At the r²SCAN level, Cu4Ti3 (I4/mmm, No. 139) ((001) in-plane biaxial strain of +2.4%) shows a mean atomic volume of 14 Å^3/atom. Measurements on unstrained Cu4Ti3 (I4/mmm) find a volume of 13.86 Å³/atom (diffraction).

According to PET-OMAD-S (machine-learned potential), strontium acetylide (C2/m, No. 12) has a mean atomic volume of 19 Å^3/atom. Experimentally, SrC2 (I4/mmm) has a volume of 19.09 Å³/atom (diffraction).

At the rev-vdW-DF2 level, PtHf2Zr2Se10 (P3m1, No. 156) (-0.75% axial strain in the [11-20] direction) shows a mean atomic volume of 24 Å^3/atom.

According to PBEsol, Ga4CuMnSc2 (Amm2, No. 38) has a mean atomic volume of 16 Å^3/atom.

At the PBEsol level, AlInHg2Cl4 (Cm, No. 8) shows a mean atomic volume of 30 Å^3/atom.

At the HSE06+D3(BJ) level, TaZrSe2Te2 (P-3m1, No. 164) (at p = 0.5 GPa) shows a mean atomic volume of 24 Å^3/atom.

According to BEEF-vdW, Sn3S2SeTe3 (R3, No. 146) has a mean atomic volume of 31 Å^3/atom.

According to LAK, titanium(IV) oxide (P63/mmc, No. 194) (at p = 2 GPa) has a mean atomic volume of 24 Å^3/atom. Experimentally, TiO2 (P42/mnm) at ambient pressure has a volume of 10.41 Å³/atom (diffraction).

According to MACE-MPA-0 (machine-learned potential), CoReSi (P-62m, No. 189) has a mean atomic volume of 12 Å^3/atom.

At the vdW-DF2 level, C18Br6 (Fdd2) shows a mean atomic volume of 21 Å^3/atom. When it is measured, the volume is 19.28 Å³/atom (150 K, diffraction).

At the MACE-MPA-0 (machine-learned potential) level, CoPd2Pt4 (R3m) shows a mean atomic volume of 15 Å^3/atom.

At the PET-OMat-S (machine-learned potential) level, Cu7W (Fm-3m, No. 225) shows a mean atomic volume of 13 Å^3/atom.

According to LAK, PdLaAs (P-6m2, No. 187) has a mean atomic volume of 24 Å^3/atom.

At the PBEsol level, CuGa2Te4 (P-42m) shows a mean atomic volume of 28 Å^3/atom.

According to PET-MAD-S 1.6 (machine-learned potential), SnAuCo (I4/mmm, No. 139) (at p = 3 GPa) has a mean atomic volume of 17 Å^3/atom.

At the PET-OMat-S (machine-learned potential) level, La2Ba2O5 (P21/c, No. 14) ((001) in-plane biaxial strain of +0.75%) shows a mean atomic volume of 19 Å^3/atom.